DFT results

Compound	Symmetry	System	Method	Volume [Å³/atom]	measured
VN	P63mc	at 8 GPa	GGA-PBEsol	10.1	VN (Fm-3m) at ambient pressure: volume 8.77 Å³/atom (diffraction)
Nb2S3Se	P3m1	-	vdW-DF-C09	19.5	-
Sc2GeSb2Se7	P-3m1	-1.5% biaxial strain in the (0001) plane	rev-vdW-DF2	24.8	-
LiScCoH5	P4/nmm	-	GGA-PBE	8.4	-
Sn3GeTe4	R3m	-2.4% uniaxial strain along [11-20]	GGA-PBEsol	30.1	-
NbCuCo2	P4/mmm	-	GGA-PBE	12.5	-
CdHgZn3S5	R3m	-	WC	21.8	-
argutite (GeO2)	-	-	PET-OMAD-S+D3(BJ) (machine-learned potential)	9.3	volume 9.21 Å³/atom (diffraction)
Li2GaAlO4	Pc	+1% biaxial strain in the (001) plane	MACE-MPA-0+D3(BJ) (machine-learned potential)	10.7	-
SrCaRu2O6	I-42m	+2% uniaxial strain along [100]	r²SCAN	11.9	-
InGa2Al2Sb5	R3m	-1% biaxial strain in the (0001) plane	GGA-PBE	30.9	-
CoPt6Si	P4/mmm	-	SevenNet-0 (machine-learned potential)	14.9	-